Computed values

1. double perovskite Cs2AgInBr6 in Fm-3m: PBE theoretical smallest direct gap 0.232 eV; vs experiment: optical gap = 2.36 eV (powder, diffuse reflectance)
2. 3C-SiC in F-43m, +3% biaxial strain in the (110) plane, other dimensions held: PBEsol0 theoretical smallest direct gap 6.055 eV; vs experiment: unstrained SiC (cubic, F-43m): smallest direct gap = 6.0 eV (300 K)
3. GeCSe$_4$ in No. 9, +1.12% [100]/[010] shear strain: PBEsol+D3(BJ) theoretical smallest direct gap 1.134 eV
4. marcasite-type FeSe$_2$, uniaxial [001] strain of -1.5%: HSE06 (remark: doubtful) theoretical smallest direct gap 2.022 eV